DFT results

layered LiRhO2 in R-3m, No. 166 by DFT (r2SCAN) → calculated band gap 1.84 eV
Lu2IrNi3 in R-3m, No. 166 by DFT (PBEsol) → bulk modulus 168 GPa
Fe3Pt6MnNi2 in C2/m, No. 12 by PBEsol+DMFT (remark: not the ground state) → largest lasting moment of a d shell in the paramagnet 3.794 μB, largest instantaneous moment of a d shell 3.923 μB
V9TiRe2 in Cmmm, No. 65 by DFT (r2SCAN) → longitudinal speed of sound in a polycrystal 5.669 km/s, transverse speed of sound in a polycrystal 2.423 km/s, elastic Debye temperature 341.3 K
KRhSe2 in R-3m by DFT (r2SCAN) → hole mass (harmonic mean over directions) 1.243 m_e
Ni6HfAl in P-6m2, No. 187 by DFT (r2SCAN) → density of states within about 0.2 eV of the Fermi level 0.923 states/eV per atom
Rh2GaB2 in I4/mmm, No. 139 by DFT (r2SCAN) → density of states within about 0.2 eV of the Fermi level 0.306 states/eV per atom, Drude plasma energy (mean over directions) 4.334 eV, Drude plasma energy (in the basal plane) 4.959 eV, Drude plasma energy (along c) 2.677 eV, resistivity times mean free path, ρλ (mean over directions) 13.36 10⁻¹⁶ Ω m², resistivity times mean free path, ρλ (in the basal plane) 10.08 10⁻¹⁶ Ω m²
Co2AsPO8 in P-1, No. 2 by rVV10 → bulk modulus 84 GPa
La2Au in R-3m, No. 166 by hybrid DFT (HSE06) (remark: doubtful: it includes the strain energy of another functional's geometry) → energy of formation -0.39 eV/atom
Sc2InSb in R-3m by MACE-MPA-0 (machine-learned potential) → shear modulus (Hill average) 21.75 GPa, Young's modulus (Hill average) 56.87 GPa, elastic constant C11 74.82 GPa, elastic constant C12 29.27 GPa, elastic constant C13 40.11 GPa, elastic constant C33 76.03 GPa
Cs2SrSn2Se4 in C2/m, No. 12 by optB88-vdW → volume 36.5 Å³/atom
W3Mn in Fm-3m, No. 225 by SevenNet-l3i5 (machine-learned potential) (remark: without LO-TO splitting) → top optical phonon 161 cm-1
InGaAl2O6 in R-3, +1% uniaxial strain along [0001], other dimensions held by hybrid DFT (HSE06) → calculated band gap 4.89 eV
LiBeAs in P4/nmm, No. 129, -1.5% (100) biaxial strain by DFT (LDA) → energy relative to the unstrained cell 3.231 meV/atom, mean in-plane stress, positive in tension -2.533 GPa
La6FeRuBi2 in R3m by hybrid DFT (HSE06) → energy of formation -0.43 eV/atom
BeZn3S4 in P-43m, No. 215 by evGW0@PBEsol → calculated smallest direct gap 4.148 eV
KNaSnF6 in P312, No. 149 by DD-PBE0 → calculated smallest direct gap 12.46 eV
Hf3Sc2Zn in P4/mmm, No. 123 by DFT (PBEsol) → elastic constant C33 123.3 GPa, elastic constant C44 59.77 GPa, Poisson's ratio (Hill average) 0.298, longitudinal speed of sound in a polycrystal 3.954 km/s, transverse speed of sound in a polycrystal 2.119 km/s, elastic Debye temperature 257.4 K
Al2Ga2SiO8 in C2/m, No. 12 by HSEsol (remark: doubtful: it includes the strain energy of another functional's geometry) → energy of mixing from Al4SiO8 and Ga4SiO8 in the C2/m structure -13.88 meV/atom
Pt2Ag3Au3 in Fmmm, No. 69 by HSE12 → calculated band gap 0.00 eV
GaO in Imm2, No. 44, ε = +1% along [010], all other strain components zero by MACE-MPA-0 (machine-learned potential) → energy relative to the unstrained cell 0.614 meV/atom, uniaxial stress, positive in tension 1.242 GPa
Ba2N2I in C2/c, No. 15 by DFT (r2SCAN) → density of states within about 0.2 eV of the Fermi level 0.454 states/eV per atom
SrHfO3 in Cmcm, No. 63, +2% (001) biaxial strain by TPSSh → calculated smallest direct gap 5.028 eV; vs lab value: SrHfO3 (Pnma): band gap 6.1 eV (film, spectroscopic ellipsometry)
AgIn3P2Se2 in P-4m2, No. 115 by SOGGA11-X → calculated band gap 2.75 eV
Ba3Hf3Sb2P4 in P-1, No. 2 by DFT (PBEsol) (remark: without LO-TO splitting) → top optical phonon 314 cm-1
MgCdZn3Te5 in R3m by DFT (r2SCAN) → calculated band gap 1.60 eV
Al3NP2 in Imm2 by vdW-DF2 → hole mass (harmonic mean over directions) 0.555 m_e, shear modulus (Hill average) 64.07 GPa, Young's modulus (Hill average) 156.7 GPa, Poisson's ratio (Hill average) 0.223, Vickers hardness (empirical estimate) 9.675 GPa
Ag2Cu2TiSe4 in I-42m, No. 121 by DFT (PBEsol) → volume 21.5 Å³/atom
InGa4As5 in I-4m2 by DFT (PBEsol) → elastic constant C44 48.49 GPa, Poisson's ratio (Hill average) 0.255, Vickers hardness (empirical estimate) 5.809 GPa, longitudinal speed of sound in a polycrystal 4.665 km/s, transverse speed of sound in a polycrystal 2.674 km/s, elastic Debye temperature 307.8 K
1T-MnSe2 in P-3m1, +0.75% biaxial strain in the (0001) plane by hybrid DFT (HSE06) → net moment 1.00 μB/atom; vs lab value: MnSe2 (P-3m1): saturation moment per atom 1.3 μB (monolayer, film, approximate, MBE-grown on GaSe-seeded GaAs)
Y4As3N in Pm-3m, No. 221 by PET-OMat-S (machine-learned potential) (remark: doubtful: the cell and its end members may not have kept one structure) → energy of mixing from YN and YAs in the Fm-3m structure 292.1 meV/atom
L10 NiPd in P4/mmm by RPA@PBEsol (remark: doubtful: it includes the strain energy of another functional's geometry) → energy of formation -0.02 eV/atom